Calculated properties

## Ga5Au [P-62m, #189]
r²SCAN+SOC results
formation energy: 0.11 eV per atom

## tungsten sulfide tetrachloride (WSCl4) [P-1, #2]
r²SCAN+D3(BJ)-ATM results
theoretical band gap: 2.05 eV

## Al5NAs4 [Imm2, #44]
DFT-LDA results
density of states within about 0.2 eV of the Fermi level: 0.016 states/eV per atom

## Ca3GeF2 [Cmcm]
optB86b-vdW results
hole mass (harmonic mean over directions): 0.328 m_e

## L12 Pt3Al
r²SCAN results
density of states within about 0.2 eV of the Fermi level: 0.651 states/eV per atom
mean Fermi velocity: 4.017 10⁵ m/s

## YNaSeTe [R3m, #160]
GGA-PBEsol results
formation energy: -1.50 eV per atom

## CdZnSSe [Pmc2_1, #26]
r²SCAN results
volume: 24.0 Å³ per atom

## LaPt2Mg2 [P4/mmm]
r²SCAN results
remark: without LO-TO splitting
highest zone-center phonon frequency: 341 cm⁻¹

## K2GaF5 [P4/mmm], on the lattice of K2AlF5
r²SCAN+D3(BJ)-ATM results
static dielectric constant: 5.0

## GaAl3Sc4O12 [P-1, #2]
GGA-PBEsol results
mean electron effective mass: 3.38 electron masses

## Be3MgSe4 [P-43m, #215]
DFT-LDA results
volume: 18.6 Å³ per atom

## InPd2Sr [P6_3/mmc, #194], -1% strain applied along the [11-20] axis
HSEsol results
volume: 23.0 Å³ per atom

## CdLa [R-3m, #166]
GGA-PBEsol results
density of states within about 0.4 eV of the Fermi level: 1.076 states/eV per atom
shear modulus (Hill average): 18.81 GPa
Young's modulus (Hill average): 50.18 GPa
elastic constant C11: 89.35 GPa
elastic constant C12: 35.98 GPa
elastic constant C13: 26.09 GPa

## fluorite-type Sn2Pt [Fm-3m, #225]
BEEF-vdW results
remark: without LO-TO splitting
highest zone-center phonon frequency: 128 cm⁻¹

## Sn2BeMgAs4 [I-4, #82]
HSE12s results
theoretical smallest direct gap: 1.300 eV
hole mass (harmonic mean over directions): 0.197 m_e

## Ni10AuAg [C2/m, #12]
GGA-PBEsol results
bulk modulus: 209 GPa

## ScYSb2 [R-3m, #166]
HSE results
density of states within about 0.2 eV of the Fermi level: 0.104 states/eV per atom

## Cd2SnSiP4 [I-4], -2.4% biaxial strain in the (110) plane
r²SCAN results
volume: 22.6 Å³ per atom

## Lu2Sr3O5Te [P4/mmm, #123]
GGA-PBEsol results
shear modulus (Hill average): 35.78 GPa
Young's modulus (Hill average): 93.82 GPa
elastic constant C11: 150.9 GPa
elastic constant C12: 102.9 GPa
elastic constant C13: 43.16 GPa

## Pd2GeSb [Pmc2_1, #26], cell parameters taken from Rh2GeSb
r²SCAN results
density of states within about 0.2 eV of the Fermi level: 0.423 states/eV per atom

## Ba2Zn [Amm2]
GGA-PBEsol results
formation energy: -0.02 eV per atom

## In2Al2NAs3 [Cm]
r²SCAN results
remark: without LO-TO splitting
highest zone-center phonon frequency: 479 cm⁻¹

## AlCoFeV [F-43m, #216]
r²SCAN results
lowest optical phonon at the zone centre (negative if imaginary): 241.8 cm⁻¹

## lithium gallium diselenide (LiGaSe2) [I-42d, #122]
HSE results
density: 4.160 g/cm³
mean distance to the nearest neighbour: 2.450 Å
lattice constant a: 5.870 Å
lattice constant c: 10.87 Å
mean distance from Se to its 4 nearest neighbours: 2.482 Å
experiment: a = 5.863, c = 10.732 Å (single crystal, 296 K, single-crystal X-ray diffraction); LiGaSe2 (Pna21): density = 4.24 g/cm³ (single crystal, calculated from X-ray cell)